Ti8Ge [I4/mmm], -1% uniaxial strain along [110]
functional: r2SCAN
density of states N(E) averaged over approximately E_F ± 0.2 eV: 1.118 states/eV per atom
E_strain: 0.389 meV/atom
σ (uniaxial, tension positive): -0.792 GPa

TiW2CuCo8 [P3m1]
functional: MACE-MPA-0 (machine-learned potential)
elastic constant C44: 59.27 GPa
Poisson's ratio (Hill): 0.331
speed of sound (longitudinal, polycrystalline): 5.287 km s⁻¹
transverse wave speed c_T in a polycrystalline solid: 2.659 km s⁻¹
θ_D from elastic constants: 387.9 K

rhombohedral SrBi2TiO6 [R3, No. 146]
functional: PBEsol
ΔE_f: -2.2 eV per atom

In3GaAs2Sb2 [Pmm2]
functional: LDA
remark: without LO-TO splitting
ω_max(Γ): 229 cm-1

monoclinic AsS2 [C2/m, No. 12]
functional: MS0
theoretical minimum direct energy gap: 1.464 eV

rhombohedral Ca2HfBiO6 [R3, No. 146], +1% uniaxial deformation along [1-100]
functional: r2SCAN
mean strain normal to the load axis: -0.347 %

tetragonal ordered Mg0.6Hg0.4Se [I-4m2, No. 119]
functional: LAK
directional harmonic mean hole mass ⟨1/m_h*⟩⁻¹: 0.455 m_0

rhombohedral NiCo2HfO6 [R3, No. 146], +1.6% biaxial strain parallel to (0001)
functional: r2SCAN
max. atomic spin moment m_s: 2.796 Bohr magnetons
E_strain: 5.548 meV/atom
mean in-plane normal stress in the tension-positive convention: 5.489 GPa

S [I4/mmm]
functional: HSE06+D3(BJ)
atomic volume: 21 Å3/atom
expt.: S (Fddd): volume = 25.32 Å³/atom (diffraction)

hexagonal Ca2PdCuP2 [P-6m2, No. 187], -1% biaxial strain parallel to (0001)
functional: r2SCAN
lattice constant a: 3.994 angstrom
unit cell dimension c: 8.240 angstrom
density: 4.552 g/cm3
average distance from each atom to its closest neighbor: 2.564 angstrom
shortest bond length from P to its first coordination sphere: 2.306 angstrom
longest center-to-vertex distance in the P coordination polyhedron: 2.306 angstrom

rhombohedral Zn3InAlSe6 [R3, No. 146], +3% biaxial (0001) strain at constant perpendicular cell length
functional: r2SCAN
electron band mass: 0.16 m_0

BaSrSi4 [P6/mmm], on the lattice of BaCaSi4
functional: WC
theoretical bandgap energy: 0.0 eV